| Formula | Space group | Case | measured | Functional | Remark | Result |
|---|---|---|---|---|---|---|
| MgCdZn2S4(010) slab | #8 | 3.9 Å film | - | HSE | - | calculated band gap 4.07 eV |
| TiAu2 | I4/mmm | under -0.8% of biaxial strain in the (001) plane | unstrained TiAu2 (C11b, I4/mmm): a = 3.419, c = 8.514 Å | GGA-PBEsol | - | lattice parameter a 3.386 angstrom; c-axis lattice parameter 8.514 angstrom |
| Ti2GeSi3(100) slab | #5 | 4.2 Å film | - | GGA-PBE | - | mean nearest-neighbour distance 2.472 angstrom; film thickness t from the outermost nuclear positions 2.522 angstrom; closest atom–atom distance 2.421 angstrom |
| Cd2PI(11-20) slab | #156 | 8.7 Å film | - | PBE0@PBE | - | calculated minimum vertical band gap 2.792 eV |
| W2S3Se | #156 | substitutional chlorine on the selenium site (Cl_Se), 1 in 4 | - | rev-vdW-DF2 | - | substitution energy E_sub 0.78 eV |
| CeHfO4 | P4/mmm | - | - | GGA-PBE | - | D_calc 8.686 g/cm³; mean nearest-neighbour distance 2.251 angstrom; average bond length from Ce to its 8 closest atoms 2.331 angstrom; average bond length from Hf to its 8 closest atoms 2.235 angstrom |
| Zr3TiN2 | Amm2 | (010) surface, 7.7 Å film | - | GGA-PBE | - | E_surf 2.15 J/m² |
| Mg2Hg(100) slab | #62 | 12.2 Å film | - | GGA-PBEsol | - | WF 3.64 eV |
| silicon carbide(010) slab | #8 | 5.8 Å film | bulk SiC (6H, P63mc): band gap = 3.02 eV | RPBE | doubtful: the gap is so narrow that the bands may be crossed or inverted | calculated band gap 0.10 eV |
| Ga2AlAs3 | #156 | substitutional iron on the gallium site (Fe_Ga) (site 1 of 2), 1 in 8 | - | HSE | - | calculated width of the largest electronic gap close to EF 0.870 eV; calculated occupied-unoccupied gap 0.870 eV; net magnetic moment of the simulation cell (spin only) 5 μB; maximum site-projected spin moment 3.746 μB |
| BaCo2As2 | #139 | - | - | GGA-PBEsol | - | cell volume per atom 18.6 Å³/atom |
| In2GaSbAs2 | #156 | substitutional zinc on the gallium site (Zn_Ga), 1 in 4 | - | GGA-PBE | - | lattice parameter a 4.359 angstrom; c-axis lattice parameter 10.75 angstrom; average distance from the impurity site to the 4 nearest atoms 2.605 angstrom; change in average atomic volume -0.483 % |
| HfTeS2 | P21/m | - | - | PBE+D3(BJ) | - | ΔEf -1.19 eV/atom |
| Ga4TeSeS2 | P3m1 | neutral S vacancy (site 1 of 2), 32-atom cell | - | PBE+D3(BJ) | - | average outward displacement of the defect's nearest neighbors -0.133 angstrom; maximum atomic displacement in the host lattice 0.133 angstrom |
| SnPtS2Se2 | P3m1 | Ga substituting for Sn, 1 in 4 | - | LDA | doubtful | net magnetic moment of the simulation cell (spin only) 0.004 μB; maximum site-projected spin moment 0.000 μB |
| KScBr4(010) slab | #65 | 5.3 Å film | - | GGA-PBEsol | - | conduction band minimum below the vacuum level 3.66 eV |
| HgZnTe2(11-20) slab | #160 | 4.4 Å film | - | PET-OMat-S+D3(BJ) (machine-learned potential) | - | E_surf 0.29 J/m² |
| GeSiO4(110) slab | #109 | 8.6 Å film | - | GGA-PBE | doubtful: it includes the strain energy of another functional's geometry | E_surf 0.76 J/m² |
| B1 scandium nitride(001) slab | - | 6.8 Å film | - | GGA-PBEsol | doubtful: it includes the strain energy of another functional's geometry | E_surf 1.39 J/m² |
| Ca8BiSb3O2 | #38 | - | - | r²SCAN | - | cell volume per atom 25.9 Å³/atom |
| Hf2CN(11-20) slab | #166 | 4.8 Å film | - | PET-OMat-S (machine-learned potential) | - | E_surf 3.20 J/m² |
| FePtNi6 | Fm-3m | - | - | AM05 | - | electronic DOS in a window of about ±0.4 eV centered on the Fermi energy 1.179 states/eV per atom; spin polarization around the Fermi energy -56.49 %; maximum site-projected spin moment 2.964 μB |
| pilsenite (Bi4Te3) | - | - | a = 4.444 Å (powder XRD), density = 8.45 g/cm³ (pilsenite) | GGA-PBE | - | lattice parameter a 4.509 angstrom; c-axis lattice parameter 42.93 angstrom; D_calc 8.032 g/cm³; mean nearest-neighbour distance 3.130 angstrom; closest atom–atom distance 3.088 angstrom |
| Y2Sc3In3N8 | Pmm2 | - | - | PET-OMat-S (machine-learned potential) | - | bulk modulus K 166 GPa |
| Sb4S3Te3 | - | substitutional bromine on the sulfur site (Br_S) (5-fold site) in a sheet, 1 in 6 | - | GGA-PBEsol | doubtful | net magnetic moment of the simulation cell (spin only) 0.295 μB; maximum site-projected spin moment 0.017 μB |
| Ba2LaNbO6(010) slab | #12 | 9.1 Å film | - | GGA-PBEsol | - | conduction band minimum below the vacuum level 2.90 eV |
| Co3S4 | I41/amd | neutral S vacancy, 28-atom cell | - | r²SCAN | - | electronic DOS in a window of about ±0.4 eV centered on the Fermi energy 0.527 states/eV per atom; spin polarization around the Fermi energy -19.35 %; net magnetic moment of the simulation cell (spin only) 5.817 μB; maximum site-projected spin moment 1.661 μB |
| TiVTe4 | #10 | 2D sheet, 1 layer | - | rVV10 | - | net magnetic moment μ 0.24 Bohr magnetons per atom |
| WMo2S6 | - | neutral vacancy on the sulfur sublattice (V_S) in a sheet, 36-atom cell | - | GGA-PBE | - | calculated width of the largest electronic gap close to EF 1.192 eV; calculated occupied-unoccupied gap 1.192 eV |
| H2CdO2 | #164 | substitutional silver on the cadmium site (Ag_Cd), 25% Ag | - | PBE+D3(BJ) | - | lattice parameter a 3.568 angstrom; c-axis lattice parameter 4.540 angstrom; average distance from the impurity site to the 6 nearest atoms 2.338 angstrom; change in average atomic volume -0.837 % |
| CdHgTe2 | #115 | - | - | RPBE | doubtful: it includes the strain energy of another functional's geometry | ΔH_mix relative to HgTe (F-43m) and CdTe (F-43m) 3.967 meV per atom |
| V6IrCo | Pm-3 | - | - | TPSS | - | electronic DOS in a window of about ±0.4 eV centered on the Fermi energy 0.907 states/eV per atom |